With r²SCAN+D4, we obtain for Ti2(OH)2C (space group R-3m) a crystallographic density D_x of 3.96 g/cm3, an E_compound − E_competing phases of 259 meV atom⁻¹ and a N(E_F) of 0.28 per eV per atom. With DFT (r2SCAN), we obtain for Cd1 Ge1 In3 N5 (space group P2_1) a crystallographic density D_x of 6.83 g/cm3, an E_compound − E_competing phases of 6 meV atom⁻¹ and a cohesive energy of 3.71 eV atom⁻¹. Calculations on Al3 Fe1 O24 Pb4 Sr4 V4 (space group P-43m) with DFT (r2SCAN) yield a crystallographic density D_x of 7.03 g/cm3, an E_compound − E_competing phases of 120 meV atom⁻¹ and a cohesive energy of 5.56 eV atom⁻¹. With DFT (r2SCAN), we obtain for a Ca4 Ge10 La5(010) slab (space group Cmmm) a surface formation energy of 0.55 J/m2. With DFT (r2SCAN), we obtain for a He interstitial in As1 Ga1 Rh3 (space group P4/nmm) a He-induced change in net cell magnetic moment (one atom added) of 0.00 μ_B. With DFT (r2SCAN), we obtain for the (0001) surface of K3Si2C12 (space group P-3m1) a surface formation energy of 0.16 J/m2. Calculations on Hf2C (space group R-3m) with r²SCAN+D4 yield a mean atomic volume of 16.3 Å³/atom. With DFT (PBEsol), we obtain for H4 S2 Ti5 (space group I4/mmm) a magnetization M of 0.00 Bohr magnetons per atom. With DFT (r2SCAN), we obtain for Ga4 Ni6 Y1 (space group P-6m2) a magnetization M of 0.00 Bohr magnetons per atom. Calculations on Ba1 Hg1 S2 (space group I4/mcm) with r²SCAN+rVV10 yield a mean atomic volume of 28.2 Å³/atom. Measurements on Ba1 Hg1 S2 (Pmc21) find a volume of 27.86 Å³/atom (296 K, diffraction). Calculations on C4 Mg1 O1 Si4 (space group P3m1) with r²SCAN+rVV10 yield a mean atomic volume of 10.2 Å³/atom. With hybrid DFT (HSE06), we obtain for Na1 Nb12 O33 Ta1 (space group Pmmm) a calculated energy band gap of 3.21 eV. Calculations on N3 Sc2 Ti1 (space group P-3m1) with DFT (r2SCAN) yield a magnetization M of 0.00 Bohr magnetons per atom. With r²SCAN+D4, we obtain for the (001) surface of Pt14Te25 (space group Cm) (slab: large) an E_ads of OH (this calculation's functional) of 0.01 eV. With DFT (r2SCAN), we obtain for Ga1 Tb2 Tc3 (space group P6_3/mmc) a modulus of rigidity (G) of 48 GPa and an elastic modulus of 130 GPa. Calculations on Co1 Mg4 O48 P16 V3 (space group P1) with r²SCAN+U yield a crystallographic density D_x of 3.02 g/cm3 and an E_compound − E_competing phases of 8 meV atom⁻¹.